Computed values

| Crystal | Space group | Case | Theory | Calculated bandgap energy [eV] | measured |
|---|---|---|---|---|---|
| NbO2 | P63/mmc | - | LDA | 0.00 | NbO2 (I41/a): band gap = 0.88 eV |
| cubic Laves phase SrRh₂ | - | - | PBEsol | 0.00 | band gap = 0 eV (a metal, no gap) |
| ZrSi3O8 | Fmm2 | -1% uniaxial strain along [001] | HSE06@PBE | 6.54 | - |
| Mn-Ru-Ni-Al compound MnRu₂NiAl₄ | Cmmm, orthorhombic | - | PBE | 0.00 | - |